* 2H-AlCuO₂, +1% biaxial strain in the (10-10) plane: DFT-r2SCAN mean atomic volume 10.0 Å³/atom; vs experiment: unstrained AlCuO2 (P63/mmc): volume = 9.99 Å³/atom (diffraction)
* hexagonal Ni₆HfGe₆ [P6/mmm, #191], -0.75% biaxial strain in the (0001) plane: r2SCAN+SOC mean atomic volume 13.1 Å³/atom
* tetragonal GeBr₄ [I-42m, #121]: rVV10 mean atomic volume 33.2 Å³/atom; vs experiment: GeBr4 (P21/c): volume = 34.68 Å³/atom (93 K, diffraction)
* zircon-type LuVO4 [I41/amd], -3% biaxial strain in the (001) plane: DFT-r2SCAN mean atomic volume 12.3 Å³/atom; vs experiment: unstrained LuVO4 (I41/amd): volume = 12.80 Å³/atom (298 K, diffraction)
* trigonal ordered Cs₁.₅Na₁.₅P [P3m1, #156]: MACE-MPA-0 (machine-learned potential) mean atomic volume 39.4 Å³/atom
* orthorhombic TaAs₂PO₁₀ [Fmmm, #69], at 8 GPa: DFT-r2SCAN mean atomic volume 9.4 Å³/atom
* trigonal AlNaBaF₆ [P312, #149], at 1.5 GPa: DFT-HSE06 mean atomic volume 15.1 Å³/atom; vs experiment: AlNaBaF6 (Pna21) at ambient pressure: volume = 13.93 Å³/atom (diffraction)
* BaPdSiGe2 [I4mm], +1.5% biaxial strain in the (001) plane: PET-OMAD-S (machine-learned potential) mean atomic volume 20.8 Å³/atom
* trigonal ordered In₀.₅Ga₀.₅P [P3m1, #156]: BEEF-vdW mean atomic volume 23.9 Å³/atom
* Co2Pt7 [Fmmm]: PET-OMat-S (machine-learned potential) mean atomic volume 14.7 Å³/atom
* monoclinic In₅Pt₂Nb₄ [P2/m, #10]: PET-MAD-S 1.6 (machine-learned potential) mean atomic volume 19.0 Å³/atom
* tetragonal AlNi₂Pd₂ [I4/mmm, #139]: SCAN+rVV10 mean atomic volume 12.6 Å³/atom